Computed values

MgScZrIr (F-43m)
functional: GGA-PBEsol
enthalpy of formation: -0.46 eV/atom

AgNCO (P2_1/m)
functional: GAM
remark: doubtful: it includes the strain energy of another functional's geometry
enthalpy of formation: -0.28 eV/atom
observed: formation enthalpy = -95.4 kJ/mol (compiled standard thermodynamic table)

HgN2 (C2/m)
functional: HSE06
remark: doubtful: it includes the strain energy of another functional's geometry
enthalpy of formation: 0.07 eV/atom

RbSnCl3 (P2_1/m)
functional: GGA-PBEsol
enthalpy of formation: -1.46 eV/atom

La4N2O3 (C2/m)
functional: MACE-MPA-0+D3(BJ) (machine-learned potential)
enthalpy of formation: -2.60 eV/atom

Sr3Ca5Ni2S12 (R32)
functional: r²SCAN
enthalpy of formation: -1.73 eV/atom

AlGa7Ge4O20 (P2)
functional: GGA-PBEsol
enthalpy of formation: -1.97 eV/atom

KLi2AcBi2 (P-3m1)
functional: GGA-PBEsol
enthalpy of formation: -0.70 eV/atom